{"compound": "TlAlPAs", "space_group": "R3m", "method": "LC-ωPBE", "calculated minimum direct band gap [eV]": 5.531}
{"compound": "Cd₄Mo", "space_group": "Im3̄m", "method": "HISS", "bulk modulus K [GPa]": 42}
{"compound": "zinc-blende BP", "space_group": "F-43m", "method": "DFT (r2SCAN)", "average lattice thermal conductivity at 300 K [W/m-K]": 472.2, "direction-averaged lattice contribution to the thermal conductivity at 300 K with every element isotopically pure [W/m-K]": 525.0, "experiment": "thermal conductivity = 490 W/(m K) (295 K, time-domain thermoreflectance)"}
{"compound": "Cu₂PdZr₂", "space_group": "I4/mmm", "method": "DFT (r2SCAN)", "lowest optical phonon frequency at Γ (imaginary shown as negative) [cm^-1]": 82.74}
{"compound": "tin disulfide (SnS₂)", "space_group": "Ibam", "method": "r2SCAN0", "calculated minimum direct band gap [eV]": 4.012, "experiment": "SnS2 (CdI2 type (C6), P-3m1): smallest direct gap = 2.88 eV (direct transition, optical absorption)"}
{"compound": "AgTiZr", "space_group": "P4/mmm", "method": "DFT (PBEsol)", "DOS near EF (about ±0.2 eV) [states/eV per atom]": 0.663, "GH [GPa]": 40.58, "E_VRH [GPa]": 109.1, "C11 [GPa]": 174.6, "C12 [GPa]": 59.37, "C13 [GPa]": 111.0}
{"compound": "Rh₂Ru₄TiTa", "space_group": "P4/mmm", "method": "DFT (r2SCAN)", "ρph(300 K) in the ab plane [μΩ·cm]": 17.01, "e-ph resistivity at 300 K (I ∥ c) [μΩ·cm]": 17.58, "electron-phonon coupling constant λ": 0.710, "mean free path of electrons at 300 K [nm]": 4.458}
{"compound": "CuPN2", "space_group": "I-42d", "system": "+1.6% uniaxial strain along [001]", "method": "TM", "energy relative to the unstrained structure [meV atom⁻¹]": 1.432, "longitudinal stress in uniaxial tension (+) or compression (−) [GPa]": 3.210}
{"compound": "Nb₂HfO₄", "space_group": "I4₁/amd", "method": "DFT (PBEsol)", "enthalpy of formation [eV/atom]": -2.32}
{"compound": "Y₄Ba₃O₉", "space_group": "R3̄", "method": "r2SCAN+rVV10", "remark": "doubtful: it includes the strain energy of another functional's geometry", "enthalpy of formation [eV/atom]": -3.58}
{"compound": "Li₂GeSTe₂", "space_group": "P3m1", "method": "hybrid DFT (HSE06)", "volume per atom [Å3/atom]": 21.4}
{"compound": "Co₂IrNb", "space_group": "P4/mmm", "system": "-1.6% (110) biaxial strain", "method": "hybrid DFT (HSE06)", "calculated band gap [eV]": 0.00}
{"compound": "GeSi₃", "space_group": "I4̄2d", "method": "MACE-MPA-0 (machine-learned potential)", "volume per atom [Å3/atom]": 21.1}
{"compound": "MnHgS2", "space_group": "Pmc21", "method": "PET-OMat-S (machine-learned potential)", "remark": "not the ground state", "GH [GPa]": 14.94, "E_VRH [GPa]": 41.04, "νH": 0.374, "polycrystalline P-wave velocity [km s⁻¹]": 3.689, "transverse sound velocity vt of the polycrystalline aggregate [km s⁻¹]": 1.655, "Debye temperature from elastic constants [K]": 191.8}
{"compound": "MgLa2Al", "space_group": "Fm-3m", "system": "on the lattice of MgY2Al", "method": "MS2", "DOS near EF (about ±0.2 eV) [states/eV per atom]": 0.684, "average Fermi velocity [10⁵ m/s]": 3.484}
{"compound": "WC-type ZrSe", "space_group": "P-6m2", "method": "r2SCAN+rVV10", "DOS near EF (about ±0.2 eV) [states/eV per atom]": 0.087}
{"compound": "Hf₄S₂Se₅Te", "space_group": "P3m1", "method": "r2SCAN+D3(BJ)", "DOS near EF (about ±0.4 eV) [states/eV per atom]": 0.172}
{"compound": "B2 CuPd", "method": "SCAN", "DOS near EF (about ±0.2 eV) [states/eV per atom]": 0.901, "average Fermi velocity [10⁵ m/s]": 3.281}
{"compound": "silicon phosphide (SiP)", "space_group": "P3̄m1", "system": "+1% (0001) biaxial strain, out-of-plane dimension fixed", "method": "r2SCAN50", "calculated band gap [eV]": 3.12, "experiment": "unstrained SiP (Cmc21): band gap = 1.71 eV"}
{"compound": "ZnCoTi", "space_group": "Cmcm", "method": "DFT (r2SCAN)", "calculated band gap [eV]": 0.00}
{"compound": "iridium monosilicide (IrSi)", "space_group": "P2₁/c", "method": "HSE12s", "calculated band gap [eV]": 0.00}
{"compound": "potassium indium tungstate (KInW₂O₈)", "space_group": "P3̄m1", "method": "DFT (PBEsol)", "remark": "doubtful", "directional harmonic mean hole mass ⟨1/mh*⟩⁻¹ [m0]": 2.774}
{"compound": "dinickel boride (Ni₂B)", "space_group": "I4/mcm", "system": "-2% (001) biaxial strain", "method": "HSE03", "DOS near EF (about ±0.2 eV) [states/eV per atom]": 0.380, "energy relative to the unstrained structure [meV atom⁻¹]": 10.91, "average in-plane stress (σxx + σyy)/2 (tensile > 0) [GPa]": -10.88}
{"compound": "ZnFr₂F₄", "space_group": "I4/mmm", "method": "hybrid DFT (HSE06)", "CBM effective mass [m0]": 0.37}
{"compound": "ZnPb₂SSe₂", "space_group": "P3̄m1", "method": "r2SCAN+rVV10", "enthalpy of formation [eV/atom]": -0.62}
{"compound": "RhTi₂N", "space_group": "R3̄m", "method": "hybrid DFT (HSE06)", "enthalpy of formation [eV/atom]": -1.31}
{"compound": "Cu₂LaP₂", "space_group": "I4/mmm", "method": "hybrid DFT (HSE06)", "enthalpy of formation [eV/atom]": -0.82}
{"compound": "Ga₂InPSb₂", "space_group": "Cm", "method": "DFT (PBEsol)", "volume per atom [Å3/atom]": 27.2}
{"compound": "Cu3Al5", "space_group": "P-6m2", "system": "on the lattice of Ag3Al5", "method": "hybrid DFT (HSE06)", "DOS near EF (about ±0.2 eV) [states/eV per atom]": 0.292}
{"compound": "ZrHfSe₃Te", "space_group": "P3m1", "method": "r2SCAN+rVV10", "mass per unit volume [g/cm³]": 6.559, "⟨dNN⟩ [Å]": 2.715, "unit cell dimension a [Å]": 3.821, "unit-cell parameter c [Å]": 12.70, "Zr-site bond length averaged over the 6 nearest neighbours [Å]": 2.700}
{"compound": "PbTiSr₂O₆", "space_group": "C2/m", "method": "HISS", "Debye temperature from elastic constants [K]": 465.2}
{"compound": "CaBaLi₂P₂", "space_group": "P3̄m1", "method": "optB88-vdW", "directional harmonic mean hole mass ⟨1/mh*⟩⁻¹ [m0]": 0.230, "GH [GPa]": 35.80, "E_VRH [GPa]": 85.79, "C11 [GPa]": 102.4, "C12 [GPa]": 20.63}